Calculated properties

orthorhombic PdS<sub>2</sub> by r2SCAN+D3 => a 5.474 angstrom, b-axis lattice constant 5.556 angstrom, cell length c 7.510 angstrom [lab value: a = 5.46, b = 5.541, c = 7.531 Å (diffraction, on the paper's own axes)]
monoclinic BaIn<sub>2</sub>O<sub>4</sub> (P2<sub>1</sub>/c) by HSEsol => computed direct gap E<sub>g</sub>^dir 2.84 eV [lab value: band gap = 2.8 eV (monoclinic, powder, diffuse reflectance)]
rhombohedral CdCl<sub>2</sub> (R-3m) by DFT-r2SCAN => mean atomic volume 26 Å³ per atom [lab value: volume = 24.94 Å³/atom (diffraction)]
orthorhombic Tm<sub>2</sub>ZnS<sub>4</sub> (Pnma) by PBE0 => formation energy per atom -1.9 eV/atom
monoclinic LiYbW<sub>2</sub>O<sub>8</sub> (P2/c) by DFT-PBE => a 5.000 angstrom, b-axis lattice constant 6.014 angstrom, cell length c 10.968 angstrom, unit cell parameter beta 114.80 degrees
BaTi4O9 (Pmmn) by BLYP => electronic contribution to the dielectric constant 5.62
In4Te3 (Pnnm), on the r2SCAN+rVV10 structure by G0W0 from r2SCAN, plus r2SCAN's shift by spin-orbit coupling => computed direct gap E<sub>g</sub>^dir 0.55 eV [lab value: band gap = 0.48 eV (In4Se3 type, orthorhombic, direct)]
C15 ErPt<sub>2</sub> by revPBE+D3 => formation energy per atom -1.1 eV/atom [lab value: formation enthalpy = -323.3 kJ/mol, or -1.117 eV/atom (powder, direct synthesis calorimetry)]